Task: estimate the PET-OMAD-S+D3(BJ) (machine-learned potential) result for SbSI (Pnma).
Answer: average volume per atom 26.3 Å³/atom
In the lab, it shows a volume of 29.49 Å³/atom (diffraction).

Task: estimate the DFT (PBEsol) result for NaF (P6_3/mmc).
Answer: average volume per atom 15.0 Å³/atom
In experiments on NaF (Fm-3m), the volume is 12.49 Å³/atom (341 K, diffraction).